{"compound": "AgCl6Cs2Ga", "space_group": "P-3m1", "system": "uniaxial strain ∥ [0001]: +2.4%", "method": "PBE+D3(BJ)", "remark": "doubtful", "hole mass (harmonic mean over directions) [m_e]": 4.104}
{"compound": "marcasite-type ruthenium diantimonide", "system": "(001) plane strained biaxially by -2%", "method": "TPSS", "computed band gap [eV]": 0.00, "experimental value": "unstrained RuSb2 (marcasite, Pnnm): band gap 0.29 eV (single crystal, electrical resistivity)"}
{"compound": "perovskite MgGeO3", "space_group": "Pnma", "method": "rigid-ion Morse (force field)", "remark": "without LO-TO splitting", "highest zone-center phonon [cm⁻¹]": 914, "experimental value": "MgGeO3 (R-3): highest zone-centre phonon 719 cm⁻¹ (powder, 293 K, Raman spectroscopy)"}
{"compound": "C5Ta3Zr2", "space_group": "R-3m", "system": "(0001) plane strained biaxially by -3.6%", "method": "PBEsol", "strain normal to the (0001) plane [%]": 2.474}